When RbKNb2O6 in I4mm is calculated with MACE-MPA-0 (machine-learned potential) (remark: doubtful: the cell and its end members may not have kept one structure), the mixing energy relative to KNbO3 and RbNbO3 in the P4mm structure is 13.07 meV atom⁻¹.

We ran PBEsol on La3Sb2S in P-3m1 and found that its resistivity–mean free path product in the basal plane is 27.15 10⁻¹⁶ Ω m², its out-of-plane (c-axis) ρλ product is 45.35 10⁻¹⁶ Ω m², its polycrystalline Poisson's ratio ν (Hill average) is 0.271, its polycrystalline longitudinal sound velocity is 4.220 km s⁻¹, its transverse wave speed cT in a polycrystalline solid is 2.364 km s⁻¹ and its elastic-constant Debye temperature TD is 251.1 K.

We ran PBEsol on Ti5TaAl2C4 in P3m1 and found that its ΔEf is -0.82 eV atom⁻¹.

When ordered Mo0.75W0.25 in Pm-3n is calculated with TM, the volume per atom is 15.9 A^3/atom.

We ran r2SCAN0 on Cd4ZnSeTe4 in I-4m2 and found that its calculated electronic band gap is 2.36 eV.

We ran LDA on SrNbNO2 in I4cm and found that its calculated electronic band gap is 1.28 eV. Measurements on SrNbNO2 (alloy, I4/mcm) find a band gap of 1.9 eV (optical absorption edge).

When LaY2InN in P4/mmm is calculated with r²SCAN, the volume per atom is 24.0 A^3/atom.

We ran GFN1-xTB (tight binding) on ordered WS1.25Se0.75 in P3m1 (at 1 GPa) (remark: without LO-TO splitting) and found that its highest Γ-point phonon frequency is 448 cm-1.